Calculated properties

Calculations on iron nickel oxide (Fe3NiO4) in Pmmm (-2% biaxial strain in the (001) plane) with PBEsol yield a volume per atom of 9 Å³/atom.
With PET-MAD-S 1.6 (machine-learned potential), we obtain for thortveitite (Sc2Si2O7) in C2/m a volume per atom of 12 Å³/atom. When it is measured, the volume is 11.47 Å³/atom (diffraction).
Calculations on ZrWTi2C4 in R-3m with r²SCAN yield a volume per atom of 11 Å³/atom.
Calculations on the Mn-Au compound MnAu in Pm-3m with LAK (remark: not the ground state) yield a volume per atom of 18 Å³/atom.